Calculated properties

crystal  space group  functional  volume [Å³ per atom]  experiment
F1 Fe3 Ni1 O5  #14  r2SCAN+U  10.2  -
Au3 N3 Ti4  #166  r²SCAN  12.7  -
C2 O4 Rb2  #65  r²SCAN  16.3  C2 O4 Rb2 (Pbam): volume 16.09 Å³/atom (diffraction)
α-GaAsO4  P3121  HSE06  14.3  volume 13.63 Å³/atom (293 K, diffraction)
Eu2 Hg1 Se4 Sr1  #65  r2SCAN+rVV10  28.1  -
B4 Ti1 W1  #191  PBE  8.7  -
LuGaTeO6  P312  r2SCANh  11.8  -
Cr2 Mg3 O8 Re1  #115  r²SCAN  10.1  -
Be1 N4 P2  #11  PBE  9.6  -
Hf1 O9 Rb2 Zr3  #166  r²SCAN  15.5  -
MgGaCrS4  Imma  r²SCAN  18.7  -
Cl4 Lu1 Rb1  #60  r2SCAN+rVV10  33.8  -